Crystal & Symmetry & Case & measured & Functional & Remark & Cell volume per atom [A^3/atom] \\
\hline
Nb$_{2}$NiAl$_{3}$ & P6$_{3}$/mmc, no. 194 & +2.4% (10$\bar{1}$0) biaxial strain & - & DFT-r2SCAN & - & 15.3 \\
KLaTi$_{2}$O$_{6}$ & Amm2, no. 38 & - & - & PET-OMAD-S (machine-learned potential) & - & 12.0 \\
AgCo4Ni3 & P3m1 & -2.25% biaxial strain in the (0001) plane & - & DFT-r2SCAN & - & 11.2 \\
Ni$_{2}$AgS$_{4}$ & P2/m, no. 10 & - & - & DFT-PBEsol & - & 16.5 \\
RbNiO$_{6}$I & P312, no. 149 & external pressure of 3 GPa & - & PET-OMat-S (machine-learned potential) & - & 15.0 \\
K3AsP2 & C2/c & +1.6% uniaxial strain along [100] & - & DFT (LDA) & - & 30.1 \\
Sn$_{5}$SiN$_{8}$ & R$\bar{3}$m, no. 166 & - & - & DFT-r2SCAN & - & 12.4 \\
ZrVTi$_{2}$Si$_{4}$ & Pmmm, no. 47 & - & - & DFT-PBEsol & - & 14.6 \\
palladium metaarsenate & P$\bar{3}$1m, no. 162 & +0.5% (10$\bar{1}$0) biaxial strain & - & PET-MAD-S 1.6 (machine-learned potential) & - & 10.6 \\
Mg2Pt4AlGa3 & C2 & - & - & PET-OMAD-S (machine-learned potential) & - & 16.6 \\
AuSn & P4/mmm, no. 123 & - & AuSn (P63/mmc): volume = 22.35 Å³/atom (diffraction) & DFT-r2SCAN & - & 21.8 \\
Ni$_{5}$S & C2/m, no. 12 & - & - & DFT-HSE06 & doubtful: a missing or small moment may come from starting with too little spin, or none & 10.7 \\
SnGeSi$_{8}$ & Imm2, no. 44 & uniaxial strain ε = -1% along [001] & - & DFT-PBEsol & - & 21.4 \\
copper aluminum diselenide & P4$_{2}$/m, no. 84 & - & CuAlSe2 (I-42d): volume = 21.54 Å³/atom (diffraction) & DFT-PBEsol & - & 24.8 \\
PbTiAs$_{2}$O$_{8}$ & C2/m, no. 12 & - & - & DFT-PBEsol & - & 14.0 \\
CsAlTe2 & C2/c & - & - & DFT-HSE06 & - & 42.9 \\
Ca$_{5}$Au$_{2}$ & C2/c, no. 15 & uniaxial strain ε = -2.4% along [010] & unstrained Ca5Au2 (C2/c): volume = 31.50 Å³/atom (diffraction) & DFT-r2SCAN & - & 31.6 \\
MgCd$_{3}$Se$_{4}$ & R3m, no. 160 & - & - & DFT-PBEsol & - & 27.7 \\
Cs$_{2}$AgSiBr$_{5}$Cl & I4mm, no. 107 & - & - & DFT-HSE06 & doubtful: this method may have relaxed the cell to another structure than the given one & 32.3 \\
Zr4GeCdC2 & P-6m2 & - & - & DFT-r2SCAN & - & 17.5 \\
LaAsO3 & R3m & - & - & MACE-MPA-0 (machine-learned potential) & - & 21.1 \\
NbRhCoCu & F-43m & - & - & DFT-HSE06 & - & 13.2 \\
Mg4BiSe2Cl & I4/mmm & - & - & DFT-PBEsol & - & 22.1 \\
molybdenum sesquisulfide & P2$_{1}$/m, no. 11 & uniaxial strain ε = +1.5% along [010] & unstrained Mo2S3 (P21/m): volume = 16.48 Å³/atom (diffraction) & DFT-PBEsol & - & 16.1 \\
Rh$_{3}$Co$_{4}$Ag & Cm, no. 8 & - & - & DFT-r2SCAN & doubtful & 13.0 \\
Mo$_{2}$Al$_{3}$ & I4/mmm, no. 139 & external pressure of 3 GPa & - & DFT (LDA) & - & 14.5 \\
CoPd$_{5}$Ni$_{6}$ & Pmm2, no. 25 & - & - & DFT-PBEsol & - & 12.3 \\
LaLi$_{3}$Al$_{2}$ & P6/mmm, no. 191 & - & - & MS-PBEl & - & 21.2 \\
NaBe$_{4}$P$_{3}$ & R$\bar{3}$m, no. 166 & - & - & SCAN+rVV10 & - & 14.2 \\
FePt$_{2}$Ge & Fm$\bar{3}$m, no. 225 & - & - & SevenNet-0 (machine-learned potential) & - & 15.3 \\
PdCo$_{2}$Sn$_{4}$ & C2/m, no. 12 & -0.8% (100) biaxial strain & - & DFT-HSE06 & - & 18.1 \\
SbGa2Al4P7 & Imm2 & - & - & DFT-r2SCAN & - & 21.7 \\